Computed values

## Tl3Bi (P63/mmc)
r2SCAN results
formation energy: 0.0 eV per atom

## copper telluride Cu2Te3 (#166)
HSE06+D3(BJ) results
density of states within about 0.2 eV of the Fermi level: 0.481 states/eV per atom

## yttrium scandium thallium sulfide YScTl2S4 (#10)
PET-OMAD-S (machine-learned potential) results
remark: without LO-TO splitting
highest zone-center phonon: 279 cm⁻¹

## SnGeSeTe (#47)
PBEsol results
remark: without LO-TO splitting
highest zone-center phonon: 139 cm⁻¹

## magnesium iridium selenide MgIr2Se6 (#65)
LDA results
remark: doubtful: it includes the strain energy of another functional's geometry
formation energy: -0.2 eV per atom

## sodium iron phosphide NaFeP (#129), at 3 gigapascals
LDA results
density of states within about 0.2 eV of the Fermi level: 0.413 states/eV per atom

## PtAuSe2 (P2/m)
MACE-MPA-0 (machine-learned potential) results
remark: without LO-TO splitting
highest zone-center phonon: 234 cm⁻¹

## Ge2BiNbO6 (#146), using the Sn2BiNbO6 cell parameters
r2SCAN+rVV10 results
electron effective mass: 3.79 electron masses

## barium scandium oxide Ba2Sc2O5 (#123)
HSE06 results
formation energy: -3.3 eV per atom

## Ti2AlC MAX phase (P63/mmc), +2% uniaxial strain along [0001]
SevenNet-l3i5 (machine-learned potential) results
volume: 14 Å³ per atom

## Li3TaO4 (I-43m)
PBEsol results
volume: 9 Å³ per atom
experiment: Li3TaO4 (C2/c): volume 9.43 Å³/atom (293 K, diffraction)

## iron gallium silicide Fe2GaSi (#123)
vdW-DF2 results
remark: doubtful: it includes the strain energy of another functional's geometry
formation energy: 0.2 eV per atom